## HP3-SiS2, Fe dopant on a Si site, 25% Fe substitution
LAK results
remark: doubtful: it relaxed to a cell whose proportions differ from the given one's by over 8%
total spin moment ms of the cell: 4 Bohr magnetons
highest spin moment of any atom: 3.508 Bohr magnetons

## (100)-oriented Sr3AsSb surface in Pmmn, no. 59, 9.5 Å thick film
PBEsol results
surface energy σ: 0.80 J/m^2

## AuPd2InSn2, thin (10-10)-oriented layer, about 12 Å thick, orientation given in the ordered crystal's axes, with copper in place of the outermost tin
r2SCAN results
near-Fermi-level density of states (DOS, window half-width ≈ 0.2 eV): 0.386 states/eV per atom

## Ir5Sn7 in I4mm, no. 107, Bi dopant on a Sn site (site 1 of 3), on 1 of 21 sublattice sites
r2SCAN results
energy of substitution: 0.67 eV

## Na2CN2 in C2/m, no. 12
sX-LDA results
calculated band gap: 3.43 eV

## Pd3Bi in Pmma, neutral Pd vacancy (site 2 of 4), 32-atom cell
PBEsol+DMFT results
maximum PM-phase persistent d-shell moment: 0.017 Bohr magnetons
maximum short-time (τ = 0) d-shell moment: 0.656 Bohr magnetons

## Ag7AuCuSn2 in Cm, no. 8
HSEsol results
remark: doubtful: the cell and its end members may not have kept one structure
formation energy referenced to the C2/m phases of Au8CuSn2 and Ag8CuSn2: -9.819 meV atom⁻¹

## Ba2Pt5Au5 in Pmmm, no. 47
r2SCAN results
near-Fermi-level density of states (DOS, window half-width ≈ 0.4 eV): 0.427 states/eV per atom

## KTlHgSnTe4 in I222, no. 23
r2SCAN results
formation energy per atom: -0.50 eV/atom

## B27 TiSi
PBEsol results
near-Fermi-level density of states (DOS, window half-width ≈ 0.4 eV): 0.398 states/eV per atom

## Hf3ZrC3N in Cm, S substituting for N (next to 3 Hf and 3 Zr), 1 in 6
r2SCAN results
a: 5.712 Å
lattice parameter b: 3.298 Å
length of lattice vector c: 21.62 Å
average bond length at the dopant site (6 nearest neighbors): 2.522 Å
volumetric strain based on volume per atom: 1.946 %

## NiSb2 in Pa-3, no. 205
LDA results
near-Fermi-level density of states (DOS, window half-width ≈ 0.4 eV): 0.392 states/eV per atom

## Hf5TaC6, (010) film, about 15 Å thick ({110} on the underlying cubic axes)
HSE06 results
near-Fermi-level density of states (DOS, window half-width ≈ 0.2 eV): 0.191 states/eV per atom

## (100)-oriented PdGa3 surface in Cmcm, no. 63, 8.5 Å thick film
r2SCAN+SOC results
workfunction: 4.12 eV

## Pb3SnSe4 in I4/mmm, no. 139, neutral vacant Se site (next to 5 Pb and 1 Sn), 32 atoms per supercell, pure elements as reference
PBEsol results
remark: doubtful: it includes the strain energy of another functional's geometry
formation energy E_f: 2.43 eV

## Ti3Se5 in P-1, no. 2, I dopant on a Se site (site 3 of 5), on 1 of 20 sublattice sites
r2SCAN+SOC results
near-Fermi-level density of states (DOS, window half-width ≈ 0.4 eV): 0.631 states/eV per atom

## Ba2In2O5 in C2/m, no. 12
TASK results
calculated band gap: 3.25 eV
expt.: Ba2In2O5 (Ima2): optical gap 2.94 eV (at an unstated temperature, by diffuse reflectance spectroscopy, on a polycrystal)

## (101)-oriented TiZn surface in P4/mmm, no. 123, 9.0 Å thick film
LDA results
near-Fermi-level density of states (DOS, window half-width ≈ 0.2 eV): 1.370 states/eV per atom

## VMoN2 in P-6m2, (11-20) surface, 5.6 Å film
PBEsol results
surface energy σ: 2.94 J/m^2

## V4Co3Pd3 in Pm, no. 6
PBEsol results
volumetric mass density: 9.306 g/cm^3
mean distance to the closest neighbouring atom: 2.528 Å
average nearest-neighbor distance around Co (CN = 12): 2.598 Å
average nearest-neighbor distance around Pd (CN = 12): 2.611 Å

## Ba2Bi2O2Se3 in C2/m, no. 12, Mg dopant on a Bi site, on 1 of 6 sublattice sites
HSE06 results
calculated width of the largest electronic gap close to EF: 2.170 eV
calculated energy gap between occupied and unoccupied states: 0.000 eV

## Mg4YCu2 in R-3m, no. 166, neutral Y antisite on the Mg site (4-fold site), periodic cell with 28 atoms
HSE06 results
near-Fermi-level density of states (DOS, window half-width ≈ 0.4 eV): 0.391 states/eV per atom

## V3Cr5 in Im-3m, no. 229, Co dopant on a Cr site (next to 8 Cr), on 1 of 20 sublattice sites
r2SCAN results
a: 5.749 Å
average bond length at the dopant site (8 nearest neighbors): 2.503 Å
volumetric strain based on volume per atom: -0.353 %

## Sr5AgZn4 in P4/mmm, (101) surface, 7.5 Å film
PBEsol results
calculated band gap: 0.00 eV